Computed values

crystal, space group, case, method, volume [Å³ per atom], experiment
Ta6B4C5, C2/m, -, r2SCAN, 10, -
orthorhombic Na₃VO₄, Imma, -, r2SCAN, 15, -
orthorhombic KNbTeO₆, Ima2, -, PBEsol, 15, -
cubic Mg₄N₂S, Fd3̄m, -, r²SCAN+rVV10, 15, -
orthorhombic ThMn₇Pt₂₃Au, Amm2, -, r2SCAN, 16, -
tetragonal ScGeSe, P4/nmm, -, r²SCAN+rVV10, 19, -
hexagonal NbSe₂, P6̄2c, no spin, r²SCAN+rVV10, 23, NbSe2 (P-6m2): volume 21.56 Å³/atom (diffraction)
hexagonal Hf₃GeB₄, P6̄m2, -, PBEsol, 12, -
rhombohedral CdCl₂, R3̄m, -, r²SCAN0, 26, volume 24.94 Å³/atom (diffraction)
orthorhombic Ta₁₀Ir₂Ga₃, Pnnm, -, r2SCAN, 17, -
hexagonal CoMn₃MoN₅, P6₃mc, -, r2SCAN, 9, -
monoclinic Be₂Ga₂Al₄O₁₁, C2/c, -, PBEsol, 9, -